Simulation summary

## CsZnAs (space group P63/mmc)
HSEsol results
formation enthalpy: -0.51 eV per atom

## Ba1 Ni1 S2 (space group Cmcm)
r²SCAN+rVV10 results
formation enthalpy: -1.44 eV per atom

## Ba2 Cu1 F6 Li1 (space group Fm3̄m)
r2SCAN results
formation enthalpy: -3.30 eV per atom

## H6 Ir1 Li1 Na2 (space group Fm3̄m)
r2SCAN results
formation enthalpy: -0.48 eV per atom

## CdMnCl4 (space group Fdd2)
r²SCAN+U+rVV10 results
formation enthalpy: -1.48 eV per atom

## F22 O4 Te5 (space group I4/mmm)
r²SCAN+rVV10 results
formation enthalpy: -1.97 eV per atom

## B4 Ir9 La2 Pb2 (space group P6/mmm)
r2SCAN results
formation enthalpy: -0.51 eV per atom

## alpha-Li₃N
PBE results
formation enthalpy: -0.38 eV per atom
expt.: formation enthalpy -164 kJ/mol, or -0.425 eV/atom

## K2 Mn1 Te2 (space group Ibam)
PBE results
formation enthalpy: -0.79 eV per atom

## B3 Ru5 W2 (space group Cmc2₁)
r2SCAN results
formation enthalpy: -0.20 eV per atom

## EuIr2B2 (space group Fddd)
r2SCAN results
formation enthalpy: -0.79 eV per atom

## Mo3 Pu2 Si4 (space group P2₁/c)
r2SCAN results
formation enthalpy: -0.56 eV per atom

## F3 Sc1 (space group P6₃/mmc), non-spin-polarized
r²SCAN+rVV10 results
formation enthalpy: -3.98 eV per atom
expt.: F3 Sc1 (Pm-3m): formation enthalpy -1630 kJ/mol, or -4.22 eV/atom (298 K, thermochemical tables)

## Br12 K2 Pt5 (space group P1̄)
r²SCAN+rVV10 results
formation enthalpy: -0.58 eV per atom

## Hg3O (space group P3121)
r²SCAN+rVV10 results
formation enthalpy: -0.20 eV per atom

## Mn7 S11 Zr2 (space group C2/m)
r²SCAN+rVV10 results
formation enthalpy: -1.26 eV per atom

## Be4 Co1 Re1 (space group F4̄3m)
PBE results
formation enthalpy: -0.19 eV per atom

## O2 Pa1 (space group Fm3̄m)
r2SCAN results
formation enthalpy: -3.83 eV per atom

## Ba1 Cd2 P2 (space group Pnma)
r2SCAN results
formation enthalpy: -0.73 eV per atom

## Te1 Th1 (space group P6₃/mmc)
r2SCAN results
formation enthalpy: -1.17 eV per atom

## Au3 Na1 Zn2 (space group P6/mmm)
PBE results
formation enthalpy: -0.26 eV per atom

## Mn1 Se2 Zn1 (space group Pmc2₁)
r²SCAN+rVV10 results
formation enthalpy: -0.86 eV per atom

## Fe11 Na1 O16 (space group Cm)
r²SCAN+U results
formation enthalpy: -1.66 eV per atom

## CuBr (space group Pa-3)
r²SCAN+D4 results
formation enthalpy: -0.27 eV per atom
expt.: CuBr (F-43m): formation enthalpy -105 kJ/mol (single crystal, 298.15 K)

## Cu2Mn3F10 (space group P-1)
r²SCAN+U results
formation enthalpy: -2.49 eV per atom

## Fe4 Sb2 Y1 (space group P4₂/mnm)
r2SCAN results
formation enthalpy: -0.19 eV per atom

## Al9O3N7 (space group R3m)
r2SCAN results
formation enthalpy: -2.03 eV per atom

## Li2 Mg1 P2 Sr1 (space group P3m1)
r2SCAN results
formation enthalpy: -1.03 eV per atom

## Co2 F12 Na5 (space group P1)
r²SCAN+U results
formation enthalpy: -2.55 eV per atom

## Ac1 Os4 P4 Y1 (space group P4/mmm)
r2SCAN results
formation enthalpy: -0.85 eV per atom

## Eu₂C₆HS (space group P3m1)
r2SCAN results
formation enthalpy: -0.61 eV per atom

## Al2 Ca1 O4 (space group P1̄)
r2SCAN results
formation enthalpy: -3.31 eV per atom
expt.: Al2 Ca1 O4 (P21/c): formation enthalpy -2326.3 kJ/mol (298.15 K)